DFT results

compound  symmetry  case  experiment  functional  remark  result
SnI2  C2/m  (100) surface, ending in half a plane of Sn over I, from the bulk band edges  -  HSE06  -  EA 3.4 eV
alpha-Al2O3  R-3c  Mg on Al's site next to Zn on Al's site  -  HSE06  -  E_bind for Mg_Al^{0} + Zn_Al^{+} → (Mg_Al-Zn_Al)^{+} (isolated defects minus complex) 0.25 eV; E_bind for Mg_Al^{0} + Zn_Al^{0} → (Mg_Al-Zn_Al)^{0} (isolated defects minus complex) 0.42 eV; E_bind for Mg_Al^{-} + Zn_Al^{0} → (Mg_Al-Zn_Al)^{-} (isolated defects minus complex) 0.17 eV; E_bind for Mg_Al^{-} + Zn_Al^{-} → (Mg_Al-Zn_Al)^{2-} (isolated defects minus complex) -0.46 eV
HP-clinoenstatite magnesium metasilicate  -  -  MgSiO3 (Pbca): volume 10.42 Å³/atom (diffraction)  r2SCAN  -  volume per atom 10 Å³/atom
cubic tin telluride  -  isolated Ta impurity  -  r2SCAN+rVV10  it replaces Sn  enthalpy of solution at saturation 2.34 eV; solute-induced volume change -18.9 Å³ per solute atom; solute magnetic moment 1.7 μ_B
monoclinic PdGeO4  #12  samarium-on-palladium substitution  -  HSE06  4f levels left out  (0/−) charge transition level above the VBM 1.12 eV; (0/−) charge transition level below the CBM 1.99 eV
barytocalcite barium calcium carbonate  -  vacancy on the O sublattice (V_O), crystallographic site 4f, (x, y, z) = (0.35, 0.54, 0.11)  -  DD-RSH-CAM  further charges may be stable  (2+/0) charge transition level above the VBM 4.37 eV; (2+/0) charge transition level below the CBM 5.07 eV; (0/−) charge transition level above the VBM 7.62 eV; (0/−) charge transition level below the CBM 1.82 eV; (−/2−) charge transition level above the VBM 8.47 eV; (−/2−) charge transition level below the CBM 0.97 eV
Ag2CdSiTe2Se2  C2  Se on Te's site, in the growth that favours it most  -  r2SCAN+rVV10 with HSE06 band edges  -  formation energy for EF in the middle of the band gap 0.07 eV
Pd(AsF6)2(01-2) surface  No. 2  outermost layer half a plane of F, subsurface half a plane of F, half a plane of PdAs2, half a plane of F, half a plane of F and 2 F  -  r2SCAN+rVV10  -  energy of occupied surface states above the valence band maximum 0.24 eV; onset of empty surface states below the bulk CB edge 0.57 eV; mean in-plane tensile surface stress 0.1 N/m
wurtz-stannite Cu2HgSiSe4  -  Mg substituting for Cu (Mg_Cu)  -  HSE06  -  (+/0) charge transition level above the VBM 1.05 eV; (+/0) charge transition level below the CBM 0.00 eV
VPt3  No. 221  Pt–V antisite pair, charge: 0  -  r2SCAN  -  energy cost of swapping two nearby atoms 1.11 eV
B2 VRu  Pm-3m  (100) surface, ending in Ru over V and, on the other side, ending in V over Ru  -  r2SCAN  -  average surface formation energy 2.64 J/m²; mean tensile surface stress averaged over in-plane directions 2.5 N/m
Sr2ZrO4  No. 55  La substituting for Sr (La_Sr)  -  r2SCAN with HSE06 band edges  further charges may be stable  E_ZPL (hole capture, initial charge 0) 4.60 eV; reorganisation energy λ for hole capture by a centre of charge 0 1.01 eV; mean energy of the phonons coupled to hole capture by a centre of charge 0 57 meV; S (Huang–Rhys, lower bound) for h⁺ capture at q = 0 17.7; classical energy barrier for hole capture by multiphonon emission at charge 0 3.20 eV; free-to-bound emission peak (radiative hole capture, initial q = 0) 3.59 eV
C8H14N2O9Sr(100) surface  No. 15  outermost layer half a plane of SrO, subsurface H, from the bulk band edges  -  HSE06  -  VBM depth below vacuum 5.9 eV
Sr2Mn2O5(100) surface  No. 55  outermost layer half a plane of O, subsurface O and SrO  -  r2SCAN+U  -  local magnetic moment of the topmost Mn atoms 3.74 μ_B
NdCuS2  No. 14  small hole polaron  -  r2SCAN  no self-trapped carrier was found  polaron stabilization energy 0.00 eV
InP4N7  Pmn21  (100) surface, ending in InN over P, from the bulk band edges  -  r2SCAN  -  VBM depth below vacuum 4.8 eV
zincblende zinc sulfide  No. 216  Ag–Cl complex (Ag_Zn–Cl_S)  -  HSE06  -  (+/0) charge transition level above the VBM 0.19 eV; (+/0) charge transition level below the CBM 3.18 eV
wurtzite ZnO  P63mc  N on O's site next to N on O's site  -  HSE06  the host may rearrange around N_O–N_O(+3)  magnetic moment (q = +3) 1 μ_B
Y2AuAl6Si4(10-14) surface  No. 166  outermost layer Si, subsurface YAl2  -  r2SCAN  -  vertical relaxation of surface silicon (negative towards the centre of the slab) -0.05 Å
BaSm2PtO5  P4/mbm  V on Pt's site  -  r2SCAN with HSE06 band edges  -  emission FWHM at room temperature for hole capture in charge state 0 0.59 eV
praseodymium metaphosphate(110) surface  No. 20  outermost layer PrO, subsurface 2 O, from the bulk band edges  -  r2SCAN  4f levels left out  VBM depth below vacuum 6.9 eV
tricopper silicide(101) surface  No. 139  outermost layer half a plane of Cu, subsurface Si, Cu and Cu  -  r2SCAN  -  vertical relaxation of surface copper (negative towards the centre of the slab) -0.17 Å
lithiowodginite (LiTa3O8)  -  Ta antisite on the Li site (Ta_Li)  -  HSE06  -  (4+/3+) charge transition level above the VBM 3.98 eV; (4+/3+) charge transition level below the CBM 1.00 eV; (3+/2+) charge transition level above the VBM 4.03 eV; (3+/2+) charge transition level below the CBM 0.95 eV
Rb2AgNbS4  No. 70  vacancy on the S sublattice (V_S)  -  DD-RSH-CAM  further charges may be stable  (+/0) charge transition level above the VBM 1.81 eV; (+/0) charge transition level below the CBM 2.41 eV
AgCuCdSiSe4(101) surface  No. 82  outermost layer half a plane of Cd, subsurface Se, from the bulk band edges  -  r2SCAN  -  EA 4.5 eV
wurtzite-stannite Cu2CdGeS4  Pmn21  -  band gap 2.05 eV (orthorhombic)  r2SCAN  -  computed VBM–CBM gap 0.8 eV
AlSb  F-43m  Sn on Sb's site  -  r2SCAN+rVV10 with HSE06 band edges  further charges may be stable  number of unpaired electrons in the 0 charge state 1; number of unpaired electrons in the -1 charge state 0.00
2H-aluminum nitride  -  Zr–vacancy complex (Zr_Al–V_Al)  -  HSE06  -  (−/2−) charge transition level above the VBM 2.42 eV; (−/2−) charge transition level below the CBM 3.18 eV
ordered GaSb0.5P0.5(110) surface  No. 122  outermost layer Ga, subsurface SbP, from the bulk band edges  -  HSE06  -  EA 3.5 eV
ordered SnTe0.5Se0.5(0001) surface  No. 160  outermost layer Te, subsurface Sn  -  r2SCAN+rVV10  -  work function 5.0 eV
Nb3As(100) surface  No. 86  outermost layer Nb, subsurface As  -  r2SCAN  -  mean in-plane tensile surface stress 0.8 N/m
brannerite-type magnesium metavanadate  -  H interstitial (H_i)  -  r2SCAN with HSE06 band edges  -  (+/0) charge transition level above the VBM 2.69 eV; (+/0) charge transition level below the CBM 1.47 eV